ThCuKSe$_3$ in Cmcm; r²SCAN; density: 5.66 g/cm³; energy above competing phases: -57 meV/atom; cohesive energy: 4.59 eV/atom
Ni$_2$CaGe$_2$ in I4/mmm; r²SCAN; resistivity at 300 K: 18.3 μΩ cm
ZnLi$_2$I$_4$ in Pmn2$_1$; r2SCAN+rVV10; net magnetic moment: 0.00 μB per atom
Rh$_2$ScB$_2$ in P3$_1$; r2SCAN, from the Fermi surface; mean plasma frequency: 1.91 eV
LiTlGe in F-43m; r²SCAN; share of sunlight that a flat surface absorbs: 51 %; plasmonic quality −ε1/ε2 at 250 nm: 1.22; reflectance at 250 nm: 66 %; transmittance of daylight through a film 10 nm thick: 26 %; contrast of the reflectance between polarisations at 250 nm: 0 points; ratio of the second-greatest to the greatest of the three principal plasma energies: 1
KLi2In2As3 in P-4m2; r²SCAN; volume: 24.7 Å³ per atom
Hg$_3$I in P$\bar{6}$2m; r2SCAN+rVV10; width of the hyperbolic range of photon energy: 0.27 eV; chroma C*: 7; lightness L*: 79; redness a*: -2; yellowness b*: 6; least plasma energy over polarisations: 2.52 eV
Sn$_5$Sb$_4$Te$_3$ in P$\bar{3}$m1; r2SCAN+rVV10, for the best-conducting or the mean polarisation (remark: above a zero of ε1 at 5.57 eV that is too damped to count); energy of the lowest plasmon for the best-conducting or the mean polarisation: 15.50 eV
NbInS$_2$ in P$\bar{6}$m2; PBEsol; resistivity at 300 K: 55.6 μΩ cm
HgBaGe in P6$_3$/mmc; r²SCAN; volume: 30.4 Å³ per atom
TaB in I41/amd; r²SCAN; density: 14.18 g/cm³; energy above competing phases: 22 meV/atom; cohesive energy: 7.94 eV/atom; states at Fermi level: 0.22 per eV per atom [experimental value: TaB (Cmcm): density 14 g/cm³ (ceramic, listed as bulk density)]
Zn$_2$BiNaTe$_4$ in P$\bar{3}$m1; r2SCAN+rVV10; static dielectric constant: 24.6
Ca$_4$GeN$_4$ in P2$_1$/c; r²SCAN; density: 3.47 g/cm³; energy above competing phases: -31 meV/atom; cohesive energy: 4.48 eV/atom
Na$_6$Nb$_3$SbO$_{28}$P$_6$ in P1; BEEF-vdW; net magnetic moment: 0.00 μB per atom
VAg$_2$O$_4$ in I$\bar{4}$2m; r2SCAN+rVV10; least plasma energy over polarisations: 1.80 eV; share of sunlight that a flat surface absorbs: 77 %; plasmonic quality −ε1/ε2 at 633 nm: 0.00; reflectance at 633 nm: 15 %; contrast of the reflectance between polarisations at 633 nm: 7 points
Pd$_2$ThGe$_2$ in I4/mmm; phonons alone in PBEsol, at 300 K; mean free path of electrons at 300 K: 6.4 nm
ordered Sr$_{0.5}$Ca$_{0.5}$Rh$_2$ in F$\bar{4}$3m; r²SCAN; logarithmic mean energy of the phonons that couple in r2SCAN: 9.4 meV; London penetration depth without defects in r2SCAN: 76 nm; coherence length without defects in r2SCAN: 6 nm; spread of the superconducting gap over the Fermi surface in r2SCAN: 19 %; product of λ and the phonons' mean square energy in r2SCAN: 244 meV²
Sn$_2$RbF$_5$ in Imm2; HSE06; theoretical least direct gap: 4.51 eV
BaRa$_2$I$_3$F$_3$ in Cmme; r²SCAN; volume: 30.7 Å³ per atom
Tl2TeO3 in Cm; r2SCAN+rVV10; volume: 20.8 Å³ per atom [experimental value: Tl2TeO3 (Pban): volume 20.07 Å³/atom (diffraction)]
GeSiO4 in P-421m; r²SCAN; formation energy: -2.35 eV per atom
AgLi$_3$S$_2$ in Ibam; r2SCAN+rVV10; energy above competing phases: 13 meV/atom
Ti$_2$CaN$_3$ in P$\bar{3}$m1; r²SCAN; volume: 10.7 Å³ per atom
Pb$_2$TmNa in I4/mmm; r²SCAN; density: 9.41 g/cm³; states at Fermi level: 0.356 per eV per atom
Hf2Ni3Bi3 in Imm2; LDA; volume: 20.6 Å³ per atom
TlI2 in P-1; r2SCAN+rVV10 (remark: without LO-TO splitting); highest zone-center phonon frequency: 121 cm⁻¹
Ru3Al2Ge3 in P-1; r²SCAN; density: 8.02 g/cm³; cohesive energy: 5.18 eV/atom; states at Fermi level: 0.009 per eV per atom
BeCaPH in P3m1; HSE06; volume: 13.5 Å³ per atom
BeLi$_2$H$_4$ in Pna2$_1$; PBEsol; formation energy: -0.29 eV per atom
quartz-type BAsO$_4$; PBEsol; volume: 10.4 Å³ per atom [experimental value: volume 10.25 Å³/atom (diffraction)]
PtGe in P63/mmc; PBEsol, harmonic; lowest optical phonon at Γ (negative if imaginary) by PBEsol: 51 cm⁻¹; highest phonon at Γ without the LO shift by PBEsol: 208 cm⁻¹; lowest phonon among the waves that double the cell (negative if imaginary) by PBEsol: -38 cm⁻¹; most imaginary phonon (negative, or 0 if there is none) by PBEsol: -38 cm⁻¹; top of the phonon spectrum by PBEsol: 229 cm⁻¹
NaBP$_2$O$_7$ in Pcca; r²SCAN; formation energy: -2.41 eV per atom